First-principles data

hybrid DFT (HSE06) gives 4H-silicon carbide a computed widest band gap in the vicinity of the Fermi level of 3.145 eV and a computed occupied-unoccupied gap of 3.145 eV. Experiment gives it a band gap of 3.26 eV (4H polytype).
DFT-PBE predicts that Al substituting for Sn (site 1 of 2) in SnGeSiN4 [Pm] (1 in 4) has a computed widest band gap in the vicinity of the Fermi level of 1.896 eV and a computed occupied-unoccupied gap of 0.000 eV.
DFT-PBEsol predicts that a N-on-O substitution (N_O) (site 2 of 2) in ScGa2AlO6 [R3] (N doping level: 16.7%) has a computed widest band gap in the vicinity of the Fermi level of 2.705 eV and a computed occupied-unoccupied gap of 0.257 eV.
DFT (LDA) gives ordered ZnSe0.5Te0.5 [P-4m2] a computed widest band gap in the vicinity of the Fermi level of 0.915 eV and a computed occupied-unoccupied gap of 0.915 eV. Experiment gives ZnSe0.5Te0.5 (alloy, F-43m) a band gap of 2.12 eV.
PBEsol0 predicts that InGaAlAs3 [Cm] has a computed widest band gap in the vicinity of the Fermi level of 1.920 eV and a computed occupied-unoccupied gap of 1.920 eV.
hybrid DFT (HSE06) gives a S-on-Se substitution (S_Se) (6-fold site) in GeSb2Se2Te2 [R3m] (1 in every 8 substituted) a computed widest band gap in the vicinity of the Fermi level of 0.701 eV and a computed occupied-unoccupied gap of 0.701 eV.
DFT-PBEsol predicts that alpha-silicon nitride has a computed widest band gap in the vicinity of the Fermi level of 4.514 eV and a computed occupied-unoccupied gap of 4.514 eV. Experiment gives it an optical gap of 5.6 eV (powder, diffuse reflectance edge).
hybrid DFT (HSE06) gives a neutral missing Sc atom (v_Sc) in Sc3Al2GaN6 [R3] (cell size N_atoms = 24) a computed widest band gap in the vicinity of the Fermi level of 1.203 eV, a computed occupied-unoccupied gap of 0.461 eV, a net spin magnetization integrated over the cell of 3 μ_B and a maximum local spin moment of 0.615 μ_B.